compound  symmetry  case  functional  volume [Å^3/atom]  measured
tetragonal AgSiBS4  I-4, tetragonal  -  r2SCAN  18.7  -
tetragonal HfCo4Ge2  P4_2/mnm, tetragonal  nonmagnetic calculation  PBE  13.1  -
CePt3Be6  P63/m  -  PBE  12.7  -
MgZr3Sb5  P63/mcm  -  r2SCAN  23.3  -
CdCN2  R3  -  r²SCAN+rVV10  13.4  CdCN2 (R-3m): volume = 13.10 Å³/atom (diffraction)
monoclinic TiV2O7  C2/m, monoclinic  -  r2SCAN  19.0  -
Pb3WO6  R-3  -  r2SCAN  16.6  -
triclinic K2Te7  P-1, triclinic  nonmagnetic calculation  r²SCAN+rVV10  35.5  -
orthorhombic Sr2NbO3N  Aem2, orthorhombic  -  r²SCANh  14.8  -
NiSBr  Pmmn  -  r²SCAN+rVV10  19.9  -
monoclinic CsCuSe4  P2_1, monoclinic  -  r2SCAN  31.2  -
aragonite-type europium(II) carbonate  -  -  r2SCAN  12.8  -